Computed values

According to rev-vdW-DF2, PdSeS (P2₁2₁2₁) has an energy of formation of -0.28 eV per atom.

At the r²SCAN level, Ca6NiCd2 (Immm) shows an energy of formation of -0.16 eV per atom.

At the r²SCAN level, Ti₆PdSb₂ (P6̄2m) shows an energy of formation of -0.47 eV per atom.

At the r²SCAN level, ScPt₂Ge (P6₃/mmc) shows an energy of formation of -1.02 eV per atom.

At the r²SCAN level, TlBi (P4/mmm) shows an energy of formation of 0.02 eV per atom.

According to r²SCAN, CaCdF₄ (I4₁/amd) has an energy of formation of -3.37 eV per atom.

At the PBE level, CeTa₂B₃ (Cmcm) shows an energy of formation of -0.65 eV per atom.

At the r²SCAN level, LiN (Pmmm) shows an energy of formation of -0.39 eV per atom.

According to r²SCAN, TlBa2TaO6 (C2/m) has an energy of formation of -2.68 eV per atom.

In the lab, H3PO2 (P21212) shows a formation enthalpy of -144.5 kcal/mol (relative to white phosphorus). According to r²SCAN+D4, H3PO2 (P21) has an energy of formation of -1.04 eV per atom.

According to r²SCAN+rVV10, Li₂CN₂ (I4/mmm) has an energy of formation of -0.78 eV per atom.

In the lab, U3O8 (Amm2) shows a formation enthalpy of -3.368 eV/atom (298 K, combustion calorimetry). At the r²SCAN level, hexagonal U₃O₈ shows an energy of formation of -3.43 eV per atom.

According to r²SCAN+U, CuMn₂F₆ (P2) has an energy of formation of -2.55 eV per atom.

According to HSE06, Zn₂Hf₅O₁₁F₂ (P1) has an energy of formation of -3.18 eV per atom.

At the r²SCAN+rVV10 level, TlBiS₂ (C2/c) shows an energy of formation of -0.43 eV per atom.

According to r²SCAN, MgFeO3 (R3) has an energy of formation of -2.03 eV per atom.

According to r²SCAN, MgInAlF₆ (Imma) (spin-restricted) has an energy of formation of -3.41 eV per atom.

According to r²SCAN, Li₂GeO₃ (Imm2) has an energy of formation of -2.08 eV per atom.

At the r²SCAN level, Co2Zn3 (P4132) shows an energy of formation of -0.07 eV per atom.

According to PBE, CsMn₂AsS (I4mm) has an energy of formation of -0.62 eV per atom.

According to r²SCAN+rVV10, Cs2ThO3 (Cmc21) has an energy of formation of -2.70 eV per atom.

In the lab, Fe2O3 (R-3c) shows a formation enthalpy of -825.5 kJ/mol (298 K). At the r²SCAN level, Fe2O3 (Cm) shows an energy of formation of -1.61 eV per atom.

At the r²SCAN level, LaScNi2C4 (C2/m) shows an energy of formation of -0.33 eV per atom.

At the PBE level, Sr3Ag2Zn4Ga6 (I4/mmm) shows an energy of formation of -0.35 eV per atom.

At the r²SCAN+U level, NaMnWCl₆ (P312) shows an energy of formation of -1.49 eV per atom.

Measurements on UB2O6 (C2/c) find a formation enthalpy of -2543 kJ/mol (298.15 K, reaction calorimetry). According to r²SCAN+rVV10, UB2O6 (C2/c) has an energy of formation of -2.89 eV per atom.

At the r²SCAN level, MnVReO₇ (R3) shows an energy of formation of -2.05 eV per atom.

At the r²SCAN level, ScNbO (P4/nmm) shows an energy of formation of -2.02 eV per atom.

At the r²SCAN level, AgAsF6 (R-3m) shows an energy of formation of -2.03 eV per atom.

According to r²SCAN, LaMn₂Al₂ (I4/mmm) has an energy of formation of -0.25 eV per atom.

According to PBE, LiScAl2 (F-43m) has an energy of formation of -0.20 eV per atom.

At the r²SCAN level, ScMgRhPb (F-43m) shows an energy of formation of -0.41 eV per atom.